NbZr₂CN₂ in No. 156
functional: PET-OMAD-S (machine-learned potential)
volume per atom: 11.6 A^3/atom

indium arsenide (InAs), pressure: 1.5 GPa
functional: PBEsol
volume per atom: 27.5 A^3/atom
expt.: InAs (F-43m) at ambient pressure: volume = 27.79 Å³/atom (diffraction)

fluorite-type PtAl2 in Fm-3m, at 4.5 GPa
functional: AM05
lowest Γ-point phonon frequency excluding acoustic modes (imaginary reported as negative): 257.6 cm⁻¹

Sr2PI in R-3m
functional: PBEsol
ΔE_f: -1.52 eV atom⁻¹